How well do first-principles methods describe Ca5Ag3 (I4/mcm)?

Volume
- calculated, r²SCAN+rVV10: 29.07 Å³/atom
- calculated, PBE: 29.97 Å³/atom
- calculated, r2SCAN: 29.57 Å³/atom
- experiment: 30.32 Å³/atom (diffraction)